[MACE-MPA-0 (machine-learned potential)] Co6Al5Ge in Cmmm: V/N = 12 Å³/atom
[EAM (force field)] TiPt4 in R-3m: V/N = 15 Å³/atom
[r2SCAN] TaPt2 in Cmcm: V/N = 16 Å³/atom [measured: volume = 15.90 Å³/atom (diffraction)]
[r2SCAN] Cu3Si in Pmmn: V/N = 12 Å³/atom